Formula, Space group, Case, Theory, Remark, Theoretical band gap [eV], experimental value
Ag₁₆In₈Al₈TeSe₃₁, P1, -, HSEsol, -, 1.49, -
Ti₄Ga₅Sn, P4/m, -, r2SCAN, -, 0.00, -
dolomite-type MgSn(BO₃)₂, -, -, DD-RSH-CAM with spin-orbit coupling, -, 7.93, -
chernovite (YAsO₄), -, -, HSE06, -, 6.11, -
PrIO₅, C2/c, -, DD-RSH-CAM, 4f levels left out, 4.97, -
Ca₂Rh₃In, R3̄m, -, r2SCAN, -, 0.00, -
Li₁₄MgAu, Amm2, -, r2SCAN+rVV10, -, 0.00, -
Ca₇Cu₁₆MgS₁₆, P3̄m1, -, r2SCANh, -, 2.06, -
monoclinic LaTaO₄, -, -, HSE06, -, 5.12, -
ZrGa₁₅Bi₈P₈, C2, -, HSE06, -, 0.29, -
GeSiO₄, I4̄, -, HSE06, -, 6.79, -
Cd4BeTe5, I-4, -, HSE06, -, 1.95, -
Mg3HgTe4, I-42m, -, G0W0 with spin-orbit coupling, -, 2.59, -
rhombohedral YOF, R-3m, -, HSE06, -, 6.64, band gap 7.2 eV (powder)
SnGe₇Te₈, R3m, -, HSE06, -, 0.55, -
cubic BaTiO3, Pm-3m, -, r2SCAN+rVV10, -, 2.18, "band gap 3.41 eV (thermal gap from high-temperature equilibrium conductivity (above 600 C), conductivity minimum vs PO2)"
Al₂Te₂S, Pmmn, -, G0W0 with spin-orbit coupling, -, 2.95, -
Eu5Zr3S12, P-62m, -, r2SCAN, -, 0.00, -
Cu₃Hg₂In₃Te₈, P4̄, -, r2SCAN+rVV10, -, 0.21, -
NaSiP, P6₃mc, -, HSE06, -, 1.32, -
Ba₂SrWO₆, C2/m, -, r2SCAN, -, 3.32, -
Be₇Cd₈SnGe₁₆P₃₂, I4̄, -, HSEsol, -, 0.00, -
Ca₃BN₃, P4/mmm, -, HSE06, -, 1.42, -
Ca₂AgSbO₆, P2₁/c, -, HSE06, -, 2.53, -
Sr2Ni9Sb, Cmmm, -, r2SCAN, -, 0.00, -
LiPr₂NbO₆, P2₁/c, -, r2SCAN, 4f levels left out, 3.97, -
LuBi₁₅Zr₁₆O₅₆, R3̄m, -, HSE06, -, 4.01, -
AgBiF₄, P4/mmm, start: HSE06, G0W0 from HSE06 with spin-orbit coupling, -, 5.04, -
Ge₇WTe₁₆, I4̄, -, HSE06, -, 0.53, -
Ag₃SbO₄, P4₁22, -, HSE06, -, 1.18, -
Bi₂OS₂, P4/nmm, -, r2SCAN+D4, -, 1.10, "band gap 0.99 eV (tetragonal layered, CeOBiS2 type, powder, diffuse reflectance)"
TiTa₂₄W₇, Fmmm, -, r2SCAN, -, 0.00, -